DFT results

tetragonal ZnCoBa2N (No. 123) / SCAN+rVV10 / density of states within about 0.2 eV of the Fermi level 0.544 states/eV per atom
monoclinic C3HBrTe3 (No. 14), at 4 GPa / BEEF-vdW / volume 20.9 Å³ per atom
cubic magnesium chloride (MgCl2) (No. 225) / DFT-PBEsol / volume 20.7 Å³ per atom [experiment: MgCl2 (P-3m1): volume 22.68 Å³/atom (diffraction)]
monoclinic GaAl2InSb3As (No. 6), -1% biaxial strain in the (001) plane / DFT-HSE06 / calculated smallest direct gap 0.184 eV / energy relative to the unstrained cell 2.177 meV/atom / mean in-plane stress, positive in tension -1.235 GPa
LaSiO (R-3m) / DFT-r2SCAN / calculated band gap 0.65 eV
MoOs3 (Pmmn), on the lattice of CrOs3 / DFT-r2SCAN / mean distance to the nearest neighbour 2.633 Å / mean distance from the Mo site to its 12 nearest neighbours 2.671 Å
orthorhombic SnCoCuSe4 (No. 74), on the lattice of CuCoSnS4 / AM05 / density of states within about 0.4 eV of the Fermi level 0.318 states/eV per atom
CS2 (Cmce), at 1 GPa / PET-OMAD-S+D3(BJ) (machine-learned potential) (remark: doubtful: it relaxed to a cell whose proportions differ from the given one's by over 8%; without LO-TO splitting) / highest zone-center phonon frequency 1552 cm⁻¹ [experiment: CS2 (Cmce) at ambient pressure: highest zone-centre phonon 1530 cm⁻¹ (ATR infrared)]
gamma-InSe (R3m), -1% uniaxial strain along [1-100] / r2SCAN+D3(BJ) / energy relative to the unstrained cell 0.573 meV/atom / uniaxial stress, positive in tension -0.602 GPa
HfZrPtS6 (P3m1) / N12 / mean electron effective mass 0.63 electron masses
kesterite copper zinc germanium sulfide, -3% uniaxial strain along [110] / PET-OMat-S (machine-learned potential) / energy relative to the unstrained cell 5.255 meV/atom / uniaxial stress, positive in tension -2.939 GPa
monoclinic Sn4PbSe5 (No. 12), +2.4% biaxial strain in the (001) plane, other dimensions held / DFT-PBEsol / energy relative to the unstrained cell 12.27 meV/atom / mean in-plane stress, positive in tension 2.925 GPa
orthorhombic InNi2La (No. 38) / SevenNet-l3i5 (machine-learned potential) / volume 19.4 Å³ per atom
Ir3AgCu4 (Cm), -0.5% biaxial strain in the (001) plane / DFT-r2SCAN / density of states within about 0.2 eV of the Fermi level 1.011 states/eV per atom / energy relative to the unstrained cell 0.576 meV/atom / mean in-plane stress, positive in tension -1.458 GPa
orthorhombic InNiRhMn (No. 47) / DFT-PBEsol / density of states within about 0.2 eV of the Fermi level 0.405 states/eV per atom / mean Fermi velocity 4.432 10⁵ m/s / spin polarisation near the Fermi level -6.43 % / largest spin moment on one atom 3.682 μB / magnetocrystalline anisotropy (positive for an easy axis) -0.087 meV/atom / magnetocrystalline anisotropy per volume (positive for an easy axis) -0.978 MJ/m³
rhombohedral VCoSc2O6 (No. 146) / DFT-r2SCAN / largest spin moment on one atom 2.541 μB